Computed values

## tetragonal calcium indium oxide Ca$_3$In$_2$O$_6$ [#139]
vdW-DF2 results
formation energy: -2.43 eV per atom

## monoclinic cadmium mercury zinc selenide Cd$_2$HgZnSe$_4$ [#8]
B3PW91 results
calculated smallest direct gap: 1.389 eV

## monoclinic Ta$_5$Pt intermetallic [#12]
EAM (force field) results
remark: without LO-TO splitting
highest zone-center phonon frequency: 163 cm⁻¹

## trigonal TiP$_2$O$_6$F$_2$ [#164], -0.75% biaxial strain in the (0001) plane
rVV10 results
remark: without LO-TO splitting
highest zone-center phonon frequency: 1123 cm⁻¹

## cubic tungsten germanide WGe [#198], -1.5% uniaxial strain along [111]
r2SCAN results
density of states within about 0.2 eV of the Fermi level: 0.573 states/eV per atom
energy relative to the unstrained cell: 3.568 meV/atom
uniaxial stress, positive in tension: -4.960 GPa

## monoclinic V$_3$Zn$_6$Al$_2$Ga intermetallic [#12], at 6 GPa
PBEsol results
volume: 13.0 Å³ per atom

## tetragonal AlGaPSb [#115]
PET-OMAD-S (machine-learned potential) results
volume: 24.2 Å³ per atom

## BaAl2AuZn [I4mm]
vdW-DF-cx results
density of states within about 0.2 eV of the Fermi level: 0.527 states/eV per atom

## rhombohedral Ga$_4$CdP$_4$Se [#160], +1% uniaxial strain along [0001]
r2SCAN results
energy relative to the unstrained cell: 1.027 meV/atom
uniaxial stress, positive in tension: 1.523 GPa

## hexagonal Zn$_2$Ba$_2$Sb$_2$O [#194]
r2SCAN+D3(BJ)-ATM results
formation energy: -1.34 eV per atom

## rhombohedral barium tantalum nitride BaTaN$_2$ [#166]
BEEF-vdW results
volume: 14.7 Å³ per atom

## rhombohedral platinum telluride PtTe [#166], -1.2% uniaxial strain along [1-100]
HSE06+D3(BJ) results
calculated band gap: 0.00 eV
experimental value: unstrained PtTe (R-3m): band gap = 0 eV (a metal, no gap)

## rhombohedral Ni$_4$Au intermetallic [#166], at 6 GPa
PBEsol results
net magnetic moment: 0.47 μB per atom

## rhombohedral indium gold antimonide InAu$_2$Sb [#166], +2.4% uniaxial strain along [1-100], other dimensions held
r2SCAN+SOC results
density of states within about 0.2 eV of the Fermi level: 0.440 states/eV per atom
mean Fermi velocity: 10.60 10⁵ m/s
energy relative to the unstrained cell: 4.697 meV/atom
uniaxial stress, positive in tension: 2.692 GPa

## rhombohedral GaIn$_4$As$_2$Sb$_3$ [#160]
HISS results
volume: 30.5 Å³ per atom

## tetragonal strontium zinc gallium germanide SrZn$_2$GaGe [#107]
PET-OMAD-S (machine-learned potential) results
shear modulus (Hill average): 37.61 GPa
Young's modulus (Hill average): 92.90 GPa
elastic constant C11: 105.5 GPa
elastic constant C12: 26.07 GPa
elastic constant C13: 39.78 GPa
elastic constant C33: 104.8 GPa